formula & symmetry & functional & result & measured \\
\hline
LaCuSb & #109 & PBEsol & elastic constant C33 166.1 GPa; elastic constant C44 49.72 GPa; Drude plasma energy (mean over directions) 2.761 eV; Drude plasma energy (in the basal plane) 2.929 eV; Drude plasma energy (along c) 2.389 eV; resistivity times mean free path, ρλ (mean over directions) 20.95 10⁻¹⁶ Ω m² & - \\
RbNa2SbO4 & #121 & PBEsol & elastic constant C33 38.92 GPa; elastic constant C44 17.78 GPa; Poisson's ratio (Hill average) 0.295; longitudinal speed of sound in a polycrystal 4.045 km/s; transverse speed of sound in a polycrystal 2.179 km/s; elastic Debye temperature 281.5 K & - \\
α-quartz SiO2 & P3221 & PBEsol & elastic constant C33 88.44 GPa; elastic constant C44 52.42 GPa; longitudinal speed of sound in a polycrystal 5.646 km/s; transverse speed of sound in a polycrystal 3.914 km/s; elastic Debye temperature 540.3 K & C33 106.1 GPa (α (trigonal), single crystal, 298 K), C44 57.1 GPa (quartz, single crystal, adiabatic), longitudinal speed of sound 6.05 km/s (quartz, isotropic average), transverse speed of sound 4.05 km/s (Voigt-Reuss-Hill average of measured elastic constants), Debye temperature 572 K (alpha-quartz, single crystal, 298 K, from elastic constants) \\
BaIr2Cd & R-3m & PBEsol & elastic constant C33 116.5 GPa; elastic constant C44 8.34 GPa; Poisson's ratio (Hill average) 0.338 & - \\